Computed values

Compound	Symmetry	System	Method	Remark	Volume [A^3/atom]	observed
Ru2P2SeS	P-1	P-1 order with 57% unlike pairs	DFT-PBEsol	-	15.4	-
CoNi4Cu3	P2/m	+1% (001) biaxial strain	hybrid DFT (HSE06)	doubtful	12.0	-
NbPd	P4/mmm	-	MACE-MPA-0 (machine-learned potential)	-	16.4	-
ordered VPtS3Te0.5Se0.5	P1	-	rVV10	-	20.3	-
Zr4NiGaN2	P-6m2	-	MACE-MPA-0 (machine-learned potential)	-	15.5	-
MgZn2SSe2	P3m1	-	r2SCAN0	-	18.3	-
CmS2	P21/m	-	DFT-PBEsol	-	19.6	-
Pb4CdS4Te	I4/m	-	DFT (r2SCAN)	-	27.2	-
TiNbC	P-3m1	ordering with P-3m1 symmetry, 25% of pairs unlike	DFT (r2SCAN)	-	13.6	-
calcite-type GaBO3	R-3c	-	DFT (r2SCAN)	-	8.6	volume = 8.53 Å³/atom (100 K, diffraction)
Hf3Mn2Ag	P4/mmm	at a pressure of 15 GPa	hybrid DFT (HSE06)	-	15.7	-
NaBe4Bi3	R-3m	-	DFT-PBEsol	-	21.4	-
ordered PbSnS1.5Te0.5	Pmm2	-3.6% uniaxial deformation along [100]	BEEF-vdW	-	29.3	-
ScAl2Ga6	P6/mmm	-	MACE-MPA-0 (machine-learned potential)	doubtful: it relaxed to a cell whose proportions differ from the given one's by over 8%	17.6	-
Nb15Al	Pm-3m	-	DFT (r2SCAN)	-	17.9	-
Ti4AuHgC2	P-6m2	-	DFT-PBEsol	-	13.9	-